Nb2Mn3Si [R-3m] | DFT (r2SCAN) | lattice constant a 4.880 Å | lattice constant c 11.89 Å | density 7.694 g/cm³ | mean distance to the nearest neighbour 2.572 Å
K2MgCdSb2 [P-4m2] | DFT (r2SCAN) | formation energy -0.64 eV/atom
CoNiZr4 [I422, tetragonal] | DFT-PBEsol (remark: without LO-TO splitting) | highest zone-center phonon frequency 209 cm-1
LaBaTe2 [R-3m, rhombohedral], (0001) plane strained biaxially by +1% | HSEsol+SOC | volume 36.9 Å³/atom
BiIrPb2O6 [R-3, rhombohedral] | HSEsol | volume 14.0 Å³/atom
LuSbI6 [C2, monoclinic], (001) plane strained biaxially by +2% | r2SCAN+D3(BJ) | lattice constant a 7.602 Å | lattice constant b 13.16 Å | lattice constant c 7.349 Å | density 5.082 g/cm³ | mean distance to the nearest neighbour 2.989 Å | shortest distance from Lu to its first shell of neighbours 2.981 Å
ordered Mg0.4Zn0.6S0.2Se0.8 [R3m, rhombohedral], (10-10) plane strained biaxially by +1.6% | PET-OMat-S (machine-learned potential) | lowest optical phonon at the zone centre (negative if imaginary) 35.96 cm⁻¹
ordered Sc1.5Ga0.5YN3 [P-6m2, hexagonal] | SCAN (remark: doubtful: it includes the strain energy of another functional's geometry) | formation energy -1.65 eV/atom
wolframite WNiO4 | r2SCAN+rVV10 (remark: not the ground state) | volume 10.5 Å³/atom; vs experiment: volume = 10.65 Å³/atom (diffraction)
MgSbSe2I [C2/m, monoclinic], uniaxial strain ε = -0.8% along [100] | DFT (r2SCAN) | lowest optical phonon at the zone centre (negative if imaginary) 37.25 cm⁻¹ | mean electronic relative permittivity 7.814 | long-wavelength refractive index (mean over directions) 2.795
NaZnP [P63/mmc] | PET-OMat-S (machine-learned potential) | volume 20.9 Å³/atom
ordered RbKSe0.5S0.5 [Pmn21, orthorhombic], (010) plane strained biaxially by +1% | DFT (r2SCAN) | lowest optical phonon at the zone centre (negative if imaginary) 45.00 cm⁻¹ | mean electronic relative permittivity 3.328 | long-wavelength refractive index (mean over directions) 1.824
CdO [Fm-3m, cubic], (001) plane strained biaxially by +1.2% | HISS | energy relative to the unstrained cell 2.330 meV/atom | mean in-plane stress, positive in tension 2.350 GPa
Ga4BP5 [I-4m2, tetragonal] | GFN1-xTB (tight binding) | elastic constant C44 50.40 GPa | Poisson's ratio (Hill average) 0.277 | Vickers hardness (empirical estimate) 6.403 GPa | longitudinal speed of sound in a polycrystal 6.152 km/s | transverse speed of sound in a polycrystal 3.416 km/s | elastic Debye temperature 415.1 K
ordered Au2ZrSe1.5S1.5 [Cm, monoclinic] | DFT (r2SCAN) (remark: doubtful) | hole mass (harmonic mean over directions) 0.791 m_e
Zn4SrS5 [C2/m, monoclinic] | HSE12s | computed smallest direct gap 2.303 eV
TiSiSb [P4/nmm, tetragonal] | PET-MAD-S 1.6 (machine-learned potential) | shear modulus (Hill average) 81.96 GPa | Young's modulus (Hill average) 194.3 GPa | elastic constant C11 174.5 GPa | elastic constant C12 80.56 GPa | elastic constant C13 56.26 GPa | elastic constant C33 190.8 GPa
AlIn5As2Sb4 [P3m1, trigonal], (0001) plane strained biaxially by +1% | MACE-MPA-0 (machine-learned potential) | energy relative to the unstrained cell 1.807 meV/atom | mean in-plane stress, positive in tension 0.875 GPa
RuLiBr6 [R-3, rhombohedral] | SevenNet-l3i5 (machine-learned potential) (remark: not the ground state) | volume 28.5 Å³/atom
RuPd2Sc3 [P4/mmm, tetragonal] | r2SCAN+rVV10 | density of states within about 0.2 eV of the Fermi level 0.518 states/eV per atom
wurtzite BeS [P63mc, hexagonal] | PBEsol on HSE06 bands with spin–orbit coupling (remark: doubtful) | electron mobility at 300 K (mean over directions) 604.8 cm²/(V s) | electron mobility at 300 K (in the basal plane) 489.1 cm²/(V s) | electron mobility at 300 K (along c) 836.1 cm²/(V s)
ordered SnS0.5Se0.5 [I41/amd, tetragonal], at p = 2 GPa | DFT-PBEsol | volume 24.3 Å³/atom
PdSi [Cmcm] | DFT-PBEsol | formation energy -0.46 eV/atom; vs experiment: PdSi (Pnma): formation enthalpy = -57.8 kJ/mol
SnZrHfC [P-3m1, trigonal] | r2SCAN+SOC | density of states within about 0.2 eV of the Fermi level 0.364 states/eV per atom